DFT results

- Ba3TaTi2O9 in P4/mmm, at 6 GPa: DFT-r2SCAN lattice parameter a 3.995 Å, length of lattice vector c 12.01 Å, density 7.214 g/cm^3, mean distance to the closest neighbouring atom 2.137 Å, distance from tantalum to the closest atom in its first coordination shell 1.982 Å, distance from Ta to its farthest first-shell neighbor 1.997 Å
- wurtzite GaN in P6₃mc, (112̄0) in-plane biaxial strain of -1.5%: HSE06@PBE computed lowest direct band-gap energy E_dir 3.078 eV; vs measured: unstrained GaN (2H, P63mc): band gap 3.4 eV
- wurtzite InN, (0001) in-plane biaxial strain of +3%: DFT-PBE volume per atom 17 Å^3/atom; vs measured: unstrained InN (P63mc): volume 15.39 Å³/atom (diffraction)
- vacancy-ordered double perovskite Cs2TeCl6 in Fm-3m, -2.4% uniaxial strain along [110]: DFT-PBE (remark: doubtful) electron effective mass m* 0.73 m_e
- ordered Ge₁.₅Si₁.₅N₄ in Cc: HSE06@PBE computed lowest direct band-gap energy E_dir 5.101 eV
- Hf₃GeO₈ in P2/m: DFT-PBEsol volume per atom 12 Å^3/atom
- ordered Ba₀.₅Sr₀.₅TiO₃ in Imm2: DFT-HSE06 computed energy gap 3.4 eV; vs measured: Ba0.5Sr0.5TiO3 (alloy, Pm-3m): optical gap 3.2 eV (film, spin-coated at 8000 rpm on Si(100), annealed 850 C, reflectance Tauc plot)
- MgZnSe2 in R3m, +1.5% uniaxial strain along [11-20]: HSE06@PBE computed energy gap 2.6 eV
- TiC in P3m1: rSCAN DOS within ~0.2 eV of E_F 0.480 states/eV per atom
- ordered Ba₀.₅Sr₀.₅ZrO₃ in P4/mmm: DFT-PBE density 5.619 g/cm^3, mean distance to the closest neighbouring atom 2.275 Å, lattice parameter a 5.949 Å, length of lattice vector c 4.204 Å, mean Zr-site bond distance (CN = 6) 2.103 Å
- wurtzite SiGe in P63mc: SevenNet-l3i5 (machine-learned potential) transverse elastic wave velocity in the polycrystal 3.178 km s⁻¹, Θ_D (elastic) 376.3 K
- HfSi2GeO8 in Pm: DFT-PBEsol electron effective mass m* 0.64 m_e
- Au2Cu2InSn in I4mm: DFT-PBEsol volume per atom 18 Å^3/atom
- BaTi₂SnO₆ in Fm3̄m: DFT (LDA) (remark: doubtful) electron effective mass m* 0.59 m_e
- rutile NiF₂ in P4₂/mnm: PBE+U computed energy gap 5.5 eV; vs measured: band gap 9.0 eV
- NbS₂ in P3̄m1: PBE+D3(BJ) elastic stiffness coefficient c13 12.85 GPa, elastic stiffness coefficient c33 67.48 GPa, elastic stiffness coefficient c44 24.43 GPa
- Ag₂Se in Cmce: DFT-r2SCAN (remark: doubtful: it relaxed to a cell whose proportions differ from the given one's by over 8%) computed energy gap 0.0 eV; vs measured: Ag2Se (orthorhombic, P212121): band gap 0.15 eV
- Pt₃Ga₇ in Im3̄m: DFT-PBEsol (remark: doubtful) DOS within ~0.4 eV of E_F 0.270 states/eV per atom
- Al3B3N5Sb in P3m1: DFT (LDA) (remark: doubtful: the cells may differ in a second way, such as a distortion that only some of them made, so their differences needn't come from the stated change) DOS within ~0.4 eV of E_F 0.141 states/eV per atom
- NaYBi in I4/mmm, -4.5% biaxial strain in the (001) plane, other dimensions held: revPBE DOS within ~0.2 eV of E_F 0.557 states/eV per atom, E_strained − E_unstrained 44.70 meV atom⁻¹, average in-plane stress (tensile positive) -5.491 GPa
- ordered In₀.₂₅Al₀.₇₅N in P3m1: revPBE+D3(BJ) ΔH_f -0.9 eV atom⁻¹
- ordered ZrTa₀.₅Nb₀.₅N₂ in P6̄m2, (112̄0) in-plane biaxial strain of +1.5%: DFT-PBEsol volume per atom 11 Å^3/atom
- B3N2P in Cm: rev-vdW-DF2 B_0 164 GPa
- CaMn₂SbBi in P3m1: PET-OMat-S (machine-learned potential) ΔH_f -0.1 eV atom⁻¹
- Sr₅Si₃ in I4/mcm, (001) in-plane biaxial strain of +1%: DFT-PBEsol (remark: doubtful) DOS within ~0.4 eV of E_F 0.496 states/eV per atom
- SrZn₂Sb₂ in P3̄m1: DFT-PBE (remark: doubtful) DOS within ~0.2 eV of E_F 0.041 states/eV per atom
- Bi₂O₃ in Fdd2, (010) in-plane biaxial strain of -1%: DFT-PBEsol lattice parameter a 10.75 Å, lattice constant b 17.09 Å, length of lattice vector c 3.518 Å, density 9.574 g/cm^3, distance from O to its farthest first-shell neighbor 2.254 Å, out-of-plane strain normal to (010) 0.814 %; vs measured: unstrained Bi2O3 (bismite, P21/c): density 9200 kg/m³ (298 K)
- LaScBr₄Cl₂ in Pm, -1.5% [001] uniaxial strain: DFT-r2SCAN (remark: doubtful: the cell may not be fully relaxed) lattice parameter a 8.231 Å, lattice constant b 3.815 Å, length of lattice vector c 8.614 Å, density 3.860 g/cm^3, mean distance to the closest neighbouring atom 2.800 Å, distance from lanthanum to the closest atom in its first coordination shell 2.809 Å
- Ru₂RhCo in Pmm2, (001) in-plane biaxial strain of +3%: PET-OMat-S (machine-learned potential) E_strained − E_unstrained 32.43 meV atom⁻¹, average in-plane stress (tensile positive) 12.48 GPa
- SbGaP₂ in P4̄m2: DFT-PBE DOS within ~0.2 eV of E_F 0.452 states/eV per atom, avg. Fermi velocity v_F 5.123 10⁵ m/s
- VCo₂Si₆ in P3̄m1: DFT-PBE volume per atom 14 Å^3/atom
- InAl₃N₃As in P3m1, (0001) in-plane biaxial strain of +1%: DFT-PBEsol DOS within ~0.2 eV of E_F 0.114 states/eV per atom, E_strained − E_unstrained 1.746 meV atom⁻¹, average in-plane stress (tensile positive) 2.060 GPa